DFT results

TaTi2InB in P4/mmm; HISS; calculated band gap Eg: 0.00 eV
triclinic Al2BeTe3Se in No. 1; r2SCAN; mean bond length at the Se site for 3-fold coordination: 2.381 Å
AlPO4 in P2/c; RPA@r²SCAN; E_form: -2.59 eV atom⁻¹; vs measured: AlPO4 (berlinite, hexagonal, P3121): formation enthalpy -1734 kJ/mol (298 K)
Ga5P3As2 in Imm2; r2SCAN (remark: doubtful); me*: 0.19 mₑ
monoclinic HgAg2GeSSe3 in No. 8, ε_biax = +0.5% in the (001) plane; r2SCAN; first-shell Ag bond distance (max.): 2.678 Å; (001) out-of-plane strain: -0.689 %
rhombohedral Al2In3AsSb4 in No. 160, under an applied pressure of 1.5 GPa; SevenNet-l3i5 (machine-learned potential); volume: 31.6 A^3/atom
rhombohedral SrTiO3 (strontium titanate) in No. 167; HSE06; calculated band gap Eg: 3.37 eV; vs measured: SrTiO3 (Pm-3m): band gap 3.2 eV (bulk)
Pb3Si5 in I-42m, on the lattice of Sn3Si5; r²SCAN+rVV10; calculated band gap Eg: 0.21 eV
monoclinic Sn2Pd2Ba in No. 12; MACE-MPA-0 (machine-learned potential) (remark: without LO-TO splitting); highest-frequency Γ mode without LO–TO splitting: 163 cm-1
cubic ordered Mg0.25Zn0.75Te in No. 215, ε_biax = -3% in the (110) plane; LDA; volume: 28.3 A^3/atom
trigonal AlGa3P2As2 in No. 156, under uniaxial strain of +2.4% in the [1-100] direction; PBEsol; calculated smallest valence-to-conduction band gap at the same k-point: 0.745 eV
cubic InBa3O in No. 221; PBEsol; K0: 36 GPa
monoclinic ZnHgCdSe3 in No. 8; Stillinger-Weber (force field) (remark: without LO-TO splitting); highest-frequency Γ mode without LO–TO splitting: 309 cm-1
tetragonal CuNiZrSi2 in No. 119; LDA; K0: 185 GPa
orthorhombic TiTaSi4 in No. 38, using the ZrTiSi4 cell parameters; LAK; calculated band gap Eg: 0.00 eV
AgTeF6 in Fm-3m, +1.6% biaxial strain in the (111) plane; HSE06 (remark: without LO-TO splitting); highest-frequency Γ mode without LO–TO splitting: 495 cm-1
YNiHgGe2 in I-4m2; optB86b-vdW; volume: 18.9 A^3/atom
FeB-type MnB in Pnma, +1% biaxial strain in the (100) plane; r²SCAN+rVV10; magnetization M: 1.04 Bohr magnetons per atom; vs measured: MnB (Pnma): net moment 0.92 μB/atom (at 10 K, by vibrating-sample magnetometry, on a single crystal)
trigonal InLi2LaO4 in No. 164; B3PW91; calculated smallest valence-to-conduction band gap at the same k-point: 3.708 eV
MgZn5S4Se2 in P3m1, +1% biaxial strain in the (0001) plane; MACE-MPA-0 (machine-learned potential); volume: 22.2 A^3/atom
trigonal In2ScN3 in No. 164, ε_biax = -1% in the (0001) plane; GW (G0W0@HSE06); calculated band gap Eg: 2.32 eV
monoclinic TiLa2BaO6 in No. 12; r²SCAN+D3(BJ)-ATM; E_form: -3.40 eV atom⁻¹
monoclinic Pt4La4I3Br in No. 8; r²SCAN+D3(BJ); hole eff. mass (directional harmonic avg.): 0.804 mₑ; maximum zone-centre vibrational frequency of the computational cell: 170.7 cm-1; mixing enthalpy with respect to P-3m1 LaPtI and P-3m1 LaPtBr: 1.722 meV/atom
AlB2-type titanium diboride; PBEsol; electron-phonon resistivity at 300 K: 6.4 uOhm cm; vs measured: resistivity 7 μΩ cm
monoclinic GaAl3In2As4P2 in No. 8; evGW@r²SCAN; calculated smallest valence-to-conduction band gap at the same k-point: 1.666 eV
SrRu2O6 in P-31m; OFR2; E_form: -1.56 eV atom⁻¹
rhombohedral V2MoC2 in No. 166, using the ZrV2C2 cell parameters; r2SCAN; lowest optical-branch frequency at the BZ center (negative for an imaginary mode): 143.3 cm-1
monoclinic ZrHfCa2SbP3 in No. 6, ε_biax = +0.5% in the (001) plane; PET-MAD-S 1.6 (machine-learned potential) (remark: without LO-TO splitting); highest-frequency Γ mode without LO–TO splitting: 309 cm-1
NiAs-type titanium monoselenide, ε_biax = +1% in the (11-20) plane; HISS (remark: doubtful: the reference from which the result counts may be unsound); E_strained − E_unstrained: 0.429 meV/atom
rhombohedral In2Zn2MgO6 in No. 160, ε_biax = -2% in the (11-20) plane; PBEsol; E_strained − E_unstrained: 5.330 meV/atom; average of the two in-plane principal stresses (tension taken as positive): -3.284 GPa
monoclinic Al7Ag in No. 12, using the CuAl7 cell parameters; SCAN; N(E) within ~0.2 eV of EF: 0.344 states/eV per atom
K2PbBi2 in Ibam; optB86b-vdW (remark: doubtful: it includes the strain energy of another functional's geometry); E_form: -0.19 eV atom⁻¹